DFT results

ScGaO3 (scandium gallium oxide) (space group C2/m, no. 12), temperature: 300, grain: 20; Boltzmann equation in PET-MAD, on a structure that the potential relaxed and DFT didn't; proportion of lattice thermal conductivity due to interband phonon tunnelling at 300 K (Boltzmann transport, machine-learned interatomic potential): 1.59 %; four-phonon scattering fraction for heat-carrying phonons at 300 K (BTE, MLIP): 4.3 %; phonon mean free path at which the normalized cumulative κL reaches 0.5 (BTE with an MLFF, T = 300 K): 51.8 nm; phonon thermal conductivity along a at 300 K from the BTE with MLIP force constants: 13.40 W/(m·K); κL along b at 300 K (BTE, MLIP): 28.71 W/(m·K); c-axis κ_lat at 300 K from Boltzmann transport with a machine-learned force field: 16.35 W/(m·K)
TlGaAl2As4 (thallium gallium aluminum arsenide) (space group I-42m, no. 121); r²SCAN+rVV10; modulus of rigidity: 38 GPa; modulus of elasticity in tension: 97 GPa
intermetallic Pt2CuSn2 (space group P-3m1, no. 164); r²SCAN+rVV10; net spin moment: 0.00 μB/atom
Li2SrPbV2O8 (space group P-4, no. 81), start: r²SCAN; G0W0 from r²SCAN; smallest direct energy gap from single-shot GW with r²SCAN orbitals and eigenvalues: 5.20 eV; Eg,dir − Eg (G0W0 on r2SCAN): 0.00 eV
intermetallic Dy2Pt2Pb (space group P4/mbm, no. 127); r2SCAN; energy above the convex hull of competing phases: -23 meV/atom; Fermi-level density of states: 0.43 per eV per atom
Bi2Te3 (bismuth telluride) (space group P-3m1, no. 164); r²SCAN+rVV10; bulk elastic modulus: 28 GPa; vs experiment: Bi2Te3 (alpha, rhombohedral tetradymite, R-3m): bulk modulus = 32.5 GPa
CuZn2AlS4 (copper zinc aluminum sulfide) (space group I-4, no. 82), (103) surface; r2SCAN; specific surface energy: 0.71 J/m2
MgMn3N (magnesium manganese nitride) (space group Pm-3m, no. 221); r2SCAN; mass per unit volume: 5.19 g cm⁻³; energy above the convex hull of competing phases: 132 meV/atom; E_coh: 3.52 eV atom⁻¹; Fermi-level density of states: 0.58 per eV per atom
CsGaSBr2 (space group C2/m), (31-1) surface; r2SCAN; specific surface energy: 0.08 J/m2
InSn (space group P4/mmm); r²SCAN+rVV10; bulk elastic modulus: 51 GPa
Ca3InO4 (calcium indium oxide) (space group Pm-3m, no. 221); PBEsol; mean atomic volume: 13.9 A^3/atom
Nb4N5 (space group I4/m); r2SCAN; mean atomic volume: 11.3 A^3/atom; vs experiment: volume = 11.28 Å³/atom (diffraction)
NiPtO4 (nickel platinum oxide) (space group P2/m, no. 10), without spin polarization; r²SCAN+U; mass per unit volume: 9.09 g cm⁻³; Fermi-level density of states: 0.336 per eV per atom
SrTcO3 (space group Pm-3m); r2SCAN; theoretical smallest valence-to-conduction band separation at the same k-point: 1.61 eV
Zr2BS(0001) (space group R-3m, no. 166); r2SCAN; specific surface energy: 1.52 J/m2
Li13Cr3Mn2Si10HF10(001) (space group P4mm, no. 99); r2SCAN; specific surface energy: 0.28 J/m2